According to r²SCAN, tetragonal AlPd5V in No. 123 has a cell volume per atom of 15.2 Å³/atom.
According to r²SCAN, tetragonal AuLa4Rh2 in No. 122 has a cell volume per atom of 27.2 Å³/atom.
At the r2SCAN+rVV10 level, ICl in P21/c shows a cell volume per atom of 33.2 Å³/atom. Measurements on ICl (P21/c) find a volume of 35.72 Å³/atom (diffraction).
According to r2SCAN+rVV10, rhombohedral ordered MgTe0.5S0.5 in No. 160 has a cell volume per atom of 27.6 Å³/atom.
At the r²SCAN level, UPdGa5 in P4/mmm shows a cell volume per atom of 18.4 Å³/atom.
According to r2SCAN+rVV10, orthorhombic Bi4In3Mg4 in No. 71 has a cell volume per atom of 27.9 Å³/atom.
At the r²SCAN level, tetragonal CuNi5Zn4 in No. 123 shows a cell volume per atom of 11.4 Å³/atom.
According to r²SCAN, tetragonal Ra2Cu2CmNbO8 in No. 123 has a cell volume per atom of 13.9 Å³/atom.
According to r²SCAN, cubic MgNbRhRu in No. 216 has a cell volume per atom of 15.1 Å³/atom.
At the r²SCAN level, cubic MnRh in No. 221 shows a cell volume per atom of 14.0 Å³/atom. Experiment gives it a volume of 14.20 Å³/atom (diffraction).
According to r²SCAN, rhombohedral Cu3IrZr4 in No. 166 has a cell volume per atom of 17.4 Å³/atom.
At the r2SCAN+rVV10 level, monoclinic Na2SbSe4Y in No. 10 shows a cell volume per atom of 25.3 Å³/atom.
According to r2SCAN+rVV10, monoclinic BiCsN in No. 12 has a cell volume per atom of 34.5 Å³/atom.
At the r²SCAN level, hemihedrite (Cr6F2O32Pb10Si2Zn) shows a cell volume per atom of 14.9 Å³/atom. In experiments on it, the volume is 14.85 Å³/atom (diffraction).
At the r²SCAN level, orthorhombic In5RhSc6 in No. 65 shows a cell volume per atom of 21.3 Å³/atom.
At the r2SCAN+rVV10 level, rhombohedral Ag2Br6InTl in No. 146 shows a cell volume per atom of 29.7 Å³/atom.